DFT results

crystal	theory	remark	net magnetization [μB per atom]	measured
inverse Heusler AlCoMn2	PBE+D2	doubtful	0.50	saturation moment per atom 0.4875 μB (polycrystal, 5 K, SQUID)